First-principles data

r2SCAN+U gives perovskite VYO3 (Pnma) a mean atomic volume of 11.3 Å3/atom. In experiments on it, the volume is 11.14 Å³/atom (diffraction). r2SCAN gives Ga2Co3V3 (R3m) a magnetic moment per atom of 0.00 μB/atom. HSE06 gives chalcopyrite lithium selenoindate (I-42d) a calculated band gap E_g of 2.57 eV. Measurements on LiInSe2 (Pna21) find a band gap of 2.85 eV. r2SCAN predicts that Fe2Ni3 (C2/m) has a calculated band gap E_g of 0.00 eV. r2SCAN+rVV10 gives LiCs2Br3 (Cmcm) a calculated band gap E_g of 5.08 eV. r2SCAN predicts that a (001)-oriented surface of AlHg2AgS4 (I-42m) has a specific surface energy of 0.19 J/m^2. r2SCAN+U predicts that alpha′-V2NaO5 has a formation energy from the elements of -2.42 eV atom⁻¹. r2SCAN predicts that Zn2GeS4 (I-42m) has a magnetic moment per atom of 0.00 μB/atom. r2SCAN gives a (10-1)-oriented surface of Zn2Li3SbO6 (C2/m) a specific surface energy of 0.92 J/m^2. GW (G₀W₀@HSE06) predicts that Zn2HgCaS4 (I-42m) has a calculated band gap E_g of 3.18 eV. derived from AFQMC on cohesion (with the RPA's size correction) gives Mg2Rb2S3 (C2/m) a cohesive energy gain due to electron correlation of 1.09 eV atom⁻¹. r2SCAN predicts that calcium magnesium silicide (Pnma) has a ρ_calc of 2.24 g/cm^3, an energy relative to competing phases of -80 meV/atom and an energy of cohesion of 3.32 eV atom⁻¹. r2SCAN predicts that a (112)-oriented surface of NbSi (Cmcm) has a specific surface energy of 1.78 J/m^2. r2SCAN+rVV10 gives a (100)-oriented surface of chalcopyrite SnCdSb2 a specific surface energy of 0.57 J/m^2. r2SCAN+U+rVV10 gives BaCuB2O5 (C2) a B_0 of 65 GPa. the RPA on formation and cohesion (on r2SCAN's orbitals) gives Al2SrAs2O7 (R-3) (remark: from grey As) a RPA formation energy of -2.61 eV atom⁻¹. r2SCAN gives MnMo5Ta6 (Immm) a magnetic moment per atom of 0.00 μB/atom. r2SCAN predicts that ordered Hf0.75Zr0.25C (Pm-3m) has a mean atomic volume of 12.6 Å3/atom. r2SCAN+rVV10 predicts that the (110) surface of Rb2TeSe4 (C2/m) has a specific surface energy of 0.26 J/m^2. r2SCAN predicts that MoTiAs2 (Pmc21) has a ρ_calc of 7.30 g/cm^3, an energy relative to competing phases of 25 meV/atom, an energy of cohesion of 4.67 eV atom⁻¹ and an electronic density of states at the Fermi level N(E_F) of 0.36 per eV per atom. r2SCAN gives potassium magnesium hydride (Pm-3m) a calculated band gap E_g of 3.20 eV. r2SCAN gives barium tritelluride (P-421m) a B_0 of 26 GPa. the RPA on the volume (on r2SCAN's orbitals) gives Li3LaS3 (R-3) a RPA equilibrium volume of 20.85 Å3/atom. r2SCAN predicts that Th2CN (R-3m) has a formation energy from the elements of -1.10 eV atom⁻¹. G0W0 with the Bethe-Salpeter equation (from r2SCAN) predicts that Li3TaO4 (P2/c) has a calculated G0W0+BSE optical gap of 5.93 eV, a lowest zero-momentum exciton energy E_X (G0W0/BSE) of 5.98 eV and a calculated excitonic binding energy entering the optical bandgap of 1.38 eV. Experimentally, Li3TaO4 (alloy, Fm-3m) has a band gap of 4.65 eV. the RPA on formation and cohesion (on r2SCAN's orbitals) gives Li4Sr3P4 (Immm) a RPA atomization energy per atom of 3.23 eV atom⁻¹ and a RPA formation energy of -1.08 eV atom⁻¹. r2SCAN predicts that IrMn3Hf2 (R-3m) (remark: the magnetic order is undecided) has a magnetic moment per atom of 0.00 μB/atom. r2SCAN predicts that CoTc3 (P63/mmc) has a mean atomic volume of 13.2 Å3/atom. r2SCAN+U+rVV10 gives CuAs2O6 (C2/m) a mean atomic volume of 9.8 Å3/atom. r2SCAN gives a (0001)-oriented surface of NbTi3C2 (R-3m) a workfunction of 4.59 eV. r2SCAN gives a (100)-oriented surface of AlMnZr (Amm2) a specific surface energy of 1.75 J/m^2. r2SCAN+U predicts that SrV2O10P2 (Fdd2) has a mean atomic volume of 11.5 Å3/atom. Experimentally, it has a volume of 11.50 Å³/atom (293 K, diffraction).